According to DFT-HSE06, Mg2InTaO6 [R3] has a calculated electronic band gap of 5.52 eV. At the r2SCAN+rVV10 level, BiCaLi [Pnma, No. 62] shows a calculated electronic band gap of 0.86 eV. At the evGW0 level, ZrHf₂N₄ [Cmcm, No. 63] shows a calculated electronic band gap of 0.73 eV. According to DFT-HSE06, Y₂NICl₂ [C2/m, No. 12] has a calculated electronic band gap of 2.86 eV. According to DFT-HSE06, Ga₂ZnGeN₄ [Pmn2₁, No. 31] has a calculated electronic band gap of 3.23 eV. Experiment gives Ga2ZnGeN4 (alloy, P63mc) a band gap of 3.02 eV. At the DFT-HSE06 level, Rb2SiAs2 [Ibam] shows a calculated electronic band gap of 1.70 eV. At the OFR2 level, Sn₁₅Pr₄Sr [P4/mmm, No. 123] (remark: 4f levels left out) shows a calculated electronic band gap of 0.00 eV. According to DD-r2SCANH with spin-orbit coupling, ordered Ba₀.₂₅Sr₀.₇₅ZrO₃ [Pm, No. 6] has a calculated electronic band gap of 6.11 eV. At the DFT-HSE06 level, SrRb₂Br₄ [Pbam, No. 55] shows a calculated electronic band gap of 5.46 eV. At the DFT-HSE06 level, MoHfN₂ [Pmmn, No. 59] shows a calculated electronic band gap of 0.00 eV. At the DFT-r2SCAN level, InCu₂Y₂ [P4/mbm, No. 127] shows a calculated electronic band gap of 0.00 eV. At the r2SCAN+U level, Co₂LiP₅O₁₅ [Pc, No. 7] shows a calculated electronic band gap of 3.82 eV.